DFT results

Task: estimate the SCAN result for ytterbium silver germanide (YbAgGe) (No. 189).
Answer: energy of formation -0.58 eV per atom

Q: What does PBE0 give for tantalum chloride (TaCl4) (No. 12)?
A: The volume is 30.7 Å³ per atom.
In experiments on it, the volume is 24.57 Å³/atom (diffraction).